Crystal; Symmetry; System; Method; Remark; Volume per atom [Å³ per atom]; experiment
Hf2Co4MgZn; Amm2; -; PET-OMat-S (machine-learned potential); -; 14.0; -
Pb2SnZr3O9; P4/mmm; -; MACE-MPA-0 (machine-learned potential); -; 14.8; -
Au2GaMg2; Immm; +3% equibiaxial strain in (010); PBEsol; -; 19.3; -
MnTe; P63/mmc; -; revTPSS; -; 22.9; MnTe (Fm-3m): volume 26.73 Å³/atom (diffraction)
Rh3Zn2Sb; P-3m1; -1.6% uniaxial strain along [11-20]; PBEsol; -; 14.4; -
CoFeGe4Y2; C2; +2.25% equibiaxial strain in (001); r²SCAN; -; 18.0; -
Au2SnSb2; R-3m; -3% biaxial strain in the (0001) plane; PBEsol; -; 23.3; -
AsLa4PbTe2; P2/m; -; PBEsol; -; 32.3; -
Bi2GeS2Te2; Pmm2; 0.5 GPa; optB88-vdW; -; 31.4; -
SrSnZr2O6; R3; at 16 GPa; r²SCAN; -; 12.7; -
GaMoNi2; P4/mmm; -; LDA; -; 11.9; -
Al7Cu5; Amm2; -; MACE-MPA-0 (machine-learned potential); -; 14.1; -
AgF6TlV; F-43m; -; LDA+U; -; 16.0; -
BiIn4P2Sb; Pmm2; -; LDA; -; 29.9; -
AlAuZr2; I4/mmm; -; LDA; -; 18.2; -
SeTe2; R3m; +2.4% equibiaxial strain in (0001); rev-vdW-DF2; -; 31.4; -
Al4CaGe2Pt; R-3m; -; BEEF-vdW; -; 20.4; -
Cu2GaTe4Zn; I-4; -1% strain applied along the [100] axis; r²SCAN; -; 26.8; -
MnGe; P213; -; r²SCAN; doubtful; 13.8; -
GaU; Cmmm; input structure: Cmmm, No. 65; r²SCAN; doubtful; 20.0; GaU (Cmcm): volume 21.03 Å³/atom (diffraction)
Cr8Hf2TaW; P-4m2; -; AM05; -; 13.5; -
fluorite-type AmO2; -; +2.25% equibiaxial strain in (001); r²SCAN; -; 13.3; unstrained AmO2 (Fm-3m): volume 12.95 Å³/atom (diffraction)
AlCCoFe2; P4/mmm; 1.5 GPa; LDA; doubtful; 9.7; -
CoNi3Pt12; P4/mmm; -; EAM (force field); -; 13.9; -